First-principles data

According to r²SCAN shifted to the HSE06 gap, K3MnO3Se (R3c) has a refractive index at long wavelengths of 1.85, an electronic permittivity of 3.41, a refractive index at 589 nm of 1.92, a birefringence at long wavelengths of 0.063, a birefringence at 589 nm of 0.087 and a Abbe number of 12.
At the r2SCAN level, Ag2 Mg3 Sr1 (C2/m, No. 12) shows a states at the Fermi level per eV per atom of its element (Sr 4d) of 0.70 and a states at the Fermi level per eV per atom of its element (Ag 4d) of 0.027.
According to r2SCAN, TaW4Mo (P21/m) has a reflectance (450 nm) of 53 %, a reflectance (550 nm) of 53 %, a reflectance (633 nm) of 58 % and a reflectance (650 nm) of 59 %.
At the r²SCAN+rVV10 level, Au1 B1 O3 (P2$_{1}$/c, No. 14) shows a hole density of states mass of 9.5 m_e, an effective density of valence states at 300 K of 7.4e+20 per cm³ and a distance to the next valence band of 0.00 eV.
According to r2SCAN, Hf1 Ir1 V1 (Imma, No. 74) has a quadrupole coupling size (V) of 3.67 MHz and a highest NQR line (V) of 0.786 MHz.
According to r2SCAN, N1 O2 Zr8 (P$\bar{3}$m1, No. 164) has a reflectance (450 nm) of 51 %, a reflectance (550 nm) of 55 %, a reflectance (633 nm) of 54 % and a reflectance (650 nm) of 54 %.
According to r²SCAN+rVV10, Ag1 Ba4 Ga1 S6 (P2$_{1}$/c, No. 14) has an electron effective mass of 0.54 m_e.
According to r2SCAN, BiF4 (I41/amd) has a states at the Fermi level per eV per atom of its element (Bi 6s) of 0.19, a states at the Fermi level per eV per atom of its element (Bi 6p) of 0.007 and a states at the Fermi level per eV per atom of its element (F 2p) of 0.094.
According to r2SCAN, Ge1 Lu1 Pt1 (Pnma, No. 62) has a states at the Fermi level of 0.34 per eV per atom.
According to r²SCAN+rVV10, C$_{8}$H$_{12}$CdN$_{6}$O$_{4}$S$_{2}$ (P2$_{1}$/c, No. 14) has a bulk modulus of 23 GPa.
At the r²SCAN+U level, Co1 F5 Fr2 (Pmmm, No. 47) shows an electron density of states mass of 24 m_e, an effective density of conduction states at 300 K of 3e+21 per cm³, a distance to the next conduction band of its spin of 0.07 eV, a hole density of states mass of 17 m_e, an effective density of valence states at 300 K of 1.8e+21 per cm³ and a distance to the next valence band of its spin of 0.08 eV.
At the r2SCAN level, As1 P1 S2 Zr2 (Imm2, No. 44) shows a states at the Fermi level of 0.17 per eV per atom.
According to r²SCAN+rVV10, LaPuO2Br2 (P4mm) has an electrons per atom (filled shells, Pu 5f) of 5.2, a band centre from the valence band top (filled shells, Pu 5f) of -1.04 eV, an electrons per atom (filled shells, O 2p) of 4.7, a band centre from the valence band top (filled shells, O 2p) of -4.48 eV, an electrons per atom (filled shells, Br 4p) of 5.3 and a band centre from the valence band top (filled shells, Br 4p) of -4.32 eV.
At the r2SCAN level, Ag3 Au3 Zn2 (Cmcm, No. 63) shows a reflectance (450 nm) of 78 %, a reflectance (550 nm) of 84 %, a reflectance (633 nm) of 85 % and a reflectance (650 nm) of 86 %.
At the r2SCAN level, Al1 Cu2 Ga1 La1 (P4/nmm, No. 129) shows an electrons per atom (filled shells, La 5d) of 2.3, a band centre from the Fermi level (filled shells, La 5d) of -2.17 eV, an electrons per atom (filled shells, La 4f) of 0.1, a band centre from the Fermi level (filled shells, La 4f) of -1.70 eV, an electrons per atom (filled shells, Cu 3d) of 9.7 and a band centre from the Fermi level (filled shells, Cu 3d) of -3.27 eV.
At the r2SCAN level, Al1 Co2 Cr1 (Fm$\bar{3}$m, No. 225) shows a nearest neighbours (Co–Al) of 2.45 Å and a nearest neighbours (Co–Cr) of 2.45 Å.
According to r2SCAN, Al2 O1 Ti6 (Fm$\bar{3}$m, No. 225) has a bulk over shear modulus of 2.25, a longitudinal sound speed of 7.18 km/s, a transverse sound speed of 3.79 km/s, a mean sound speed of 4.24 km/s, a Debye temperature of 512 K and a minimum lattice thermal conductivity of 1.4 W/(m K).
At the r²SCAN shifted to the HSE06 gap level, YAuO3 (P21/m) shows a refractive index at 589 nm (at 16° from a) of 2.16, a refractive index at 589 nm (along b) of 2.52 and a refractive index at 589 nm (at 17° from c) of 2.54.
At the r2SCAN level, Gd1 Nd1 O2 Os2 P2 (P4mm, No. 99) shows a nearest neighbours (Gd–O) of 2.28 Å, a nearest neighbours (Os–P) of 2.33 Å and a nearest neighbours (Nd–O) of 2.34 Å.
According to r2SCAN, Ni3 S4 (Fd$\bar{3}$m, No. 227) has a colour CIELAB (L*) of 79, a colour CIELAB (a*) of 3, a colour CIELAB (b*) of 7 and a colour CIELAB (C*) of 7.
At the r²SCAN+rVV10 level, At6 Ce1 Cs2 Li1 (Fm$\bar{3}$m, No. 225) shows an energy above hull of 13 meV/atom, a density of 5.88 g/cm³ and a formation energy with spin-orbit coupling of -1.302 eV/atom.
According to r2SCAN, CaCuGaGe2 (I-4m2) has a mean Bader charge (Ca) of 1.41 e, a mean Bader charge (Cu) of -0.14 e, a mean Bader charge (Ga) of 0.14 e and a mean Bader charge (Ge) of -0.71 e.
According to r2SCAN, C2 Ni1 Tb1 (Amm2, No. 38) has a resistivity times mean free path along worst axis of 54.6 ×10⁻¹⁶ Ω m².
According to r²SCAN+rVV10, EuTe (Pm-3m) has a volume of 31.2 Å³/atom. As measured, EuTe (Fm-3m) has a volume of 35.68 Å³/atom (diffraction).